| Crystal | Symmetry | Case | Theory | Remark | Result | measured |
|---|---|---|---|---|---|---|
| Mo5ZrN6 | C2/m | +0.8% biaxial strain in the (001) plane | DFT (PBEsol) | - | DOS near EF (about ±0.4 eV) 0.400 states/eV per atom; E_strained − E_unstrained 2.472 meV/atom; avg. in-plane stress (+ = tension) 5.066 GPa | - |
| KAs4O6I | P6/mmm | +1.5% biaxial strain in the (0001) plane | PET-OMat-S (machine-learned potential) | - | E_strained − E_unstrained 4.424 meV/atom; avg. in-plane stress (+ = tension) 2.307 GPa | - |
| rock-salt LaTe | - | -1.5% biaxial strain in the (110) plane | PET-OMat-S (machine-learned potential) | - | E_strained − E_unstrained 3.980 meV/atom; avg. in-plane stress (+ = tension) -1.302 GPa | - |
| Ti2SrBaO6 | Pm | - | DFT (PBEsol) | - | me* 0.62 m_0 | - |
| Bi2SbAsSe3Te3 | - | two-dimensional structure, -1% biaxial strain in its plane | DFT (PBEsol) | doubtful | ionization potential 5.4 eV | - |
| Al2Ba3Si2 | Immm | - | DFT (PBEsol) | - | cell volume per atom 30 Å3/atom | volume = 29.86 Å³/atom (diffraction) |
| GeSSe | Imma | - | PET-OMat-S (machine-learned potential) | - | softest optical mode frequency at q = 0 (negative if unstable) 64.81 1/cm | - |
| Al4P2AsSb | Pmm2 | +1.5% uniaxial strain along [100], other dimensions held | PET-MAD-S 1.6 (machine-learned potential) | - | E_strained − E_unstrained 1.946 meV/atom; uniaxial tensile stress (negative in compression) 1.780 GPa | - |